Computed values

compound & case & method & result & measured \\
\hline
rutile-type cobalt(II) fluoride & +1.6% biaxial strain in the (001) plane & LDA & volume 11 Å³/atom & unstrained CoF2 (P42/mnm): volume = 11.68 Å³/atom (293 K, diffraction) \\
tetragonal perovskite barium titanate & at 8 GPa & GW (G0W0 from PBE) & computed smallest direct gap 3.398 eV & BaTiO3 (tetragonal, P4mm) at ambient pressure: smallest direct gap = 3.13 eV (single crystal, 298 K, from k^2 extrapolation, optical absorption edge) \\